Si in Ia-3, no. 206, Ag_Si, 1 in 64 | mBEEF (remark: doubtful: it includes the strain energy of another functional's geometry) | substitution energy 1.67 eV
Rh3Cu(11-20) in P-6m2, no. 187, 4.0 Å film | HSE12 | electronic DOS in a window of about ±0.2 eV centered on the Fermi energy 0.418 states/eV per atom
HfTiO4 in I41md | HSE06 | ΔHf -3.37 eV atom⁻¹; vs experiment: HfTiO4 (orthorhombic alpha-PbO2 type, disordered, Pbcn): formation enthalpy = -2034 kJ/mol (powder, 298 K, oxide-melt solution calorimetry with tabulated oxide enthalpies)
Hf2TaMoSi2 in Pmc21, V substituting for Ta, 1 in 4 | r²SCAN | electronic DOS in a window of about ±0.4 eV centered on the Fermi energy 0.286 states/eV per atom
BaAu2Ga2(100) in I4/mmm, no. 139, 9.1 Å film | r2SCAN+D3(BJ)-ATM+SOC | electronic DOS in a window of about ±0.2 eV centered on the Fermi energy 0.628 states/eV per atom
NaBaAgSnS4 in I-4, no. 82, V_Ba^0, 32-atom cell, from the pure elements | AM05 (remark: doubtful: it includes the strain energy of another functional's geometry) | defect formation energy 5.42 eV
In4Se3S in Pm, sheet, 2 layers | HSE06+D3 (remark: doubtful) | ionization potential (IP) 6.31 eV
ZrNb3Ru in R3m, no. 160 | PET-OMAD-S (machine-learned potential) | ΔHf -0.13 eV atom⁻¹
ZnGeO3 in Pnma, no. 62, Pb_Ge, 1 in 8 | LDA (remark: doubtful: it includes the strain energy of another functional's geometry) | substitution energy 3.59 eV
Cd3ZnS2Te2(11-20) in P3m1, no. 156, 10.7 Å film | MACE-MPA-0+D3(BJ) (machine-learned potential) | surface energy 0.34 J m⁻²
Sb2S3 in P-1, Ge substituting for Sb (site 3 of 4), 1 in 16 | LDA (remark: doubtful: it includes the strain energy of another functional's geometry) | substitution energy 0.70 eV
HfTa5C6 in C2/m, neutral C vacancy (site 1 of 2), 36-atom cell, from the pure elements | r2SCAN+SOC (remark: doubtful: it includes the strain energy of another functional's geometry) | defect formation energy 0.85 eV